DFT results

| crystal | symmetry | system | measured | method | remark | volume [Å³ per atom] |
|---|---|---|---|---|---|---|
| CoCuO4 | I41md | at 12 GPa | - | HSE06 | - | 8 |
| Bi2 Pb2 Se5 | P-3m1 | - | - | r2SCAN+rVV10 | - | 28 |
| Bi1 Lu2 N1 | P4/nmm | - | - | r²SCAN | - | 22 |
| Ag2 Mg1 Se4 Sn1 | I-4 | - | - | PET-MAD-S 1.6 (machine-learned potential) | - | 27 |
| B1 C3 Nb3 | Imm2 | - | - | BEEF-vdW | - | 11 |
| Ba1 Br6 La1 Na1 | P3 | -1% biaxial strain in the (0001) plane | - | PET-MAD-S 1.6 (machine-learned potential) | - | 30 |
| In5AlP4As2 | P3m1 | +3% biaxial strain in the (11-20) plane | - | PBEsol | - | 26 |
| Cu2 Ta1 W3 | Cmmm | - | - | optB88-vdW | - | 15 |
| Cd4 Cu1 Pd5 | P4/mmm | +4.5% uniaxial strain along [110] | - | r²SCAN | - | 16 |
| Cl4 Ga1 Hg1 | P-1 | at 2 GPa | - | PET-MAD-S 1.6+D3(BJ) (machine-learned potential) | - | 24 |
| S6 Se1 Sn4 Te1 | R3m | - | - | PET-OMat-S (machine-learned potential) | - | 26 |
| zinc monoxide | P3m1 | +1.2% uniaxial strain along [11-20] | unstrained ZnO (P63mc): volume = 11.90 Å³/atom (298 K, diffraction) | PBEsol | - | 12 |
| Cr3Fe5 | Cmmm | - | - | MEAM (force field) | - | 12 |
| Al1 Ge1 P1 | P3m1 | - | - | PET-OMat-S (machine-learned potential) | - | 22 |
| seleninyl difluoride | P2_1/m | - | SeOF2 (Pca21): volume = 16.44 Å³/atom (diffraction) | LDA | - | 14 |
| carbon diselenide | Pa-3 | at 0.5 GPa | - | rVV10 | - | 28 |
| AgSbTe2 | Amm2 | - | AgSbTe2 (P4/mmm): volume = 27.91 Å³/atom (293 K, diffraction) | PBEsol | - | 27 |
| ZrVS3Se | Pm | - | - | r2SCAN+rVV10 | - | 21 |
| Mg6Zn4CdSi | Cmmm | - | - | PBEsol | - | 18 |
| C2 Nb1 Ta1 | P-3m1 | at 12 GPa | - | PBEsol | - | 12 |
| Br1 Cl1 Cs1 K1 O8 | R3m | - | - | vdW-DF | - | 19 |
| Ni4 Ti3 | I4/mmm | - | Ni4 Ti3 (R-3): volume = 13.23 Å³/atom (diffraction) | PET-OMat-S (machine-learned potential) | - | 13 |
| Ti3NbC2N2 | R3m | -4.5% uniaxial strain along [11-20] | - | PET-OMat-S (machine-learned potential) | - | 10 |
| Ag8 Ti1 | I4/mmm | - | - | r2SCAN-L | - | 18 |
| Al1 Ba2 P1 Sn1 | P2_1/m | - | - | PET-OMat-S (machine-learned potential) | - | 36 |
| lithium hexafluorohafnate | P-31m | at 9 GPa | Li2HfF6 (P-31m) at ambient pressure: volume = 11.06 Å³/atom (293 K, diffraction) | HISS+SOC | - | 10 |
| Pb1 Ti5 | Cmmm | +0.5% biaxial strain in the (001) plane | - | PET-OMat-S (machine-learned potential) | - | 18 |
| Ag1 Bi1 Ca1 | P6_3mc | - | - | PET-OMat-S (machine-learned potential) | - | 27 |
| Ca6 Hf1 S8 | Fm-3m | -1.5% uniaxial strain along [111] | - | HSE06 | - | 24 |
| Cd4 Ga6 O12 S1 | I-43m | - | - | PBEsol | - | 16 |
| Co1 Fe1 Ga2 Ir2 Mn2 | P-4m2 | - | - | r²SCAN | doubtful | 13 |
| Br7 Cs1 Y2 | Cmmm | - | - | LDA | - | 33 |